DFT results

TaW [No. 65]
functional: CHGNet 0.3.0 (machine-learned potential)
lowest q = 0 optical phonon frequency ν_opt (minus sign if imaginary): 34.58 cm⁻¹

Lu₂CoGa₈ [No. 123]
functional: PBE
cell length a: 4.202 Å
unit-cell parameter c: 11.01 Å
experiment: a = 4.181, c = 10.903 Å (tetragonal Ho2CoGa8 type, powder XRD)

InAlGa₂O₆ [No. 8], uniaxially strained by +3.6% along [100]
functional: r2SCAN
calculated energy gap: 2.73 eV

EuGe2-type BaSi₂, +1.5% shear deformation between [112̄0] and [0001]
functional: PBE
remark: doubtful
average Fermi velocity: 5.446 10⁵ m/s

ordered GeS₁.₇₅Se₀.₂₅ [No. 160]
functional: r2SCAN
remark: doubtful: it includes the strain energy of another functional's geometry
formation energy per atom: -0.23 eV atom⁻¹

Ba2TiZrO6 [P4/mmm], on the lattice of Ba2HfZrO6
functional: PBEsol
avg. NN distance rNN: 2.209 Å
mean bond length between the Ti site and its 6 nearest neighbours: 2.047 Å

AgCu5Sn2 [Pm]
functional: LDA
density of states within about 0.2 eV of the Fermi energy: 0.263 states/eV per atom

CdS [P63mc], +0.75% uniaxial strain along [0001]
functional: PBEsol
volume: 24.7 A^3/atom
experiment: unstrained CdS (F-43m): volume 24.81 Å³/atom (diffraction)

WCo [No. 187]
functional: SevenNet-0 (machine-learned potential)
volume: 13.4 A^3/atom

CdTe [No. 180]
functional: HSE06@PBE
calculated energy gap: 0.84 eV
experiment: CdTe (phase not stated): band gap 1.5 eV (unstressed)

GeHf₅N₈ [No. 6]
functional: PBEsol
lowest q = 0 optical phonon frequency ν_opt (minus sign if imaginary): 72.25 cm⁻¹
average high-frequency dielectric constant: 6.660
orientationally averaged refractive index in the long-wavelength limit: 2.581

Pt6ZnIn [P4/mmm]
functional: MACE-MPA-0 (machine-learned potential)
elastic constant C44: 80.44 GPa

La₃TiAl₂O₉ [No. 65]
functional: WC
density of states within about 0.4 eV of the Fermi energy: 0.245 states/eV per atom
spin polarization near EF: 40.96 %
highest spin magnetic moment among all atomic sites: 0.643 μ_B

ordered Ge₀.₅Sn₀.₅S [No. 99]
functional: mBJ
hole effective mass (harmonic mean over directions): 0.527 m_e

GaAl3O6 [R-3], R-3 order with 50% unlike pairs
functional: PW91
remark: doubtful: it includes the strain energy of another functional's geometry
energy relative to the ordered R3 structure: 3.035 meV atom⁻¹

InSc2BN4 [P3m1]
functional: PET-OMat-S (machine-learned potential)
lowest q = 0 optical phonon frequency ν_opt (minus sign if imaginary): -306.0 cm⁻¹